| Formula | Space group | System | Method | Remark | Result | lab value |
|---|---|---|---|---|---|---|
| RaTiO3 (radium titanium oxide) | #221 | - | PBEsol | - | Hill-averaged shear modulus G_H 111.8 GPa; VRH-averaged elastic modulus E 276.4 GPa; c11 294.9 GPa; c12 114.1 GPa; c44 129.0 GPa | - |
| RbNa2YCl6 (rubidium sodium yttrium chloride) | #146 | - | LDA | - | hole effective mass (harmonic mean over directions) 2.529 m0 | - |
| B19 TiPt | - | - | PET-OMat-S (machine-learned potential) | - | atomic volume 15.7 A^3/atom | TiPt (Pm-3m): volume 16.26 Å³/atom (diffraction) |
| rhombohedral BaBiO3 | R-3 | - | PBEsol | - | frequency of the lowest Γ-point optical mode (negative values denote imaginary frequencies) -36.58 cm-1 | - |
| Cd3Zn2SeTe4 | I-4m2 | - | r2SCAN+rVV10 | - | ΔE_f -0.54 eV per atom | - |
| LaIr2Zn2B (lanthanum iridium zinc boride) | #123 | - | MACE-MPA-0 (machine-learned potential) | - | frequency of the lowest Γ-point optical mode (negative values denote imaginary frequencies) 80.05 cm-1 | - |
| Si5C3Ge2 | I-4m2 | +1.6% biaxial strain in the (001) plane | PET-OMAD-S (machine-learned potential) | without LO-TO splitting | ω_max(Γ) 704 cm-1 | - |
| SnPtS4 (tin platinum sulfide) | #156 | m/n superlattice, m = 1, n = 1 | LDA | - | m_e* 0.52 m0 | - |
| CsRb2Na3Sb2 (cesium rubidium sodium antimonide) | #166 | - | MACE-MPA-0 (machine-learned potential) | - | bulk elastic modulus 12 GPa | - |
| TiAu2 intermetallic | #139 | +2.4% biaxial (100) strain at constant perpendicular cell length | LDA | - | D(E) averaged from about 0.2 eV below to about 0.2 eV above E_F 0.739 states/eV per atom; mean Fermi velocity ⟨v_F⟩ 1.985 10⁵ m/s; spin polarisation near the Fermi level 27.02 %; largest atomic spin magnetic moment 0.318 Bohr magnetons | - |
| ScZr4Mg intermetallic | #65 | - | r2SCAN | - | frequency of the lowest Γ-point optical mode (negative values denote imaginary frequencies) 65.37 cm-1 | - |
| YRu2AlSi (yttrium ruthenium aluminum silicide) | #107 | - | PBEsol | doubtful | phonon-limited basal-plane resistivity at 300 K 30.06 μΩ-cm; ρ_c (phonon-limited, 300 K) 105.5 μΩ-cm; electron-phonon interaction constant lambda 0.160; electronic MFP λ_e (T = 300 K) 10.54 nm | - |
| AgHf2Ti intermetallic | #123 | - | HISS | - | Debye temperature (elastic) 299.9 K | - |
| BeScAlSe4 (beryllium scandium aluminum selenide) | #82 | - | r2SCAN | - | atomic volume 24.7 A^3/atom | - |
| TiNbAlC (titanium niobium aluminum carbide) | #186 | - | rev-vdW-DF2 | - | D(E) averaged from about 0.2 eV below to about 0.2 eV above E_F 0.341 states/eV per atom | - |
| SnSi2 | I41/amd | -1.5% biaxial strain in the (001) plane | PBEsol | without LO-TO splitting | ω_max(Γ) 448 cm-1 | - |